Simulation summary

Task: estimate the DFT-PBE result for LiCo₆Pb₄ (space group R3̄m).
Answer: volume 16.8 Å³ per atom

Q: What does PET-MAD-S 1.6 (machine-learned potential) give for Ba2TiSnO6 (space group Amm2) (+1.6% uniaxial strain along [001])?
A: The volume is 13.8 Å³ per atom.

Task: estimate the DFT-PBEsol result for wurtzite ZnS (space group P63mc).
Answer: volume 19.2 Å³ per atom
In the lab, it shows a volume of 19.81 Å³/atom (diffraction).

Q: What does DFT-r2SCAN give for ordered In₀.₅Ga₀.₅Te₀.₅Se₀.₅ (space group P2/m) (uniaxial strain ε = -0.8% along [001])?
A: The volume is 25.7 Å³ per atom.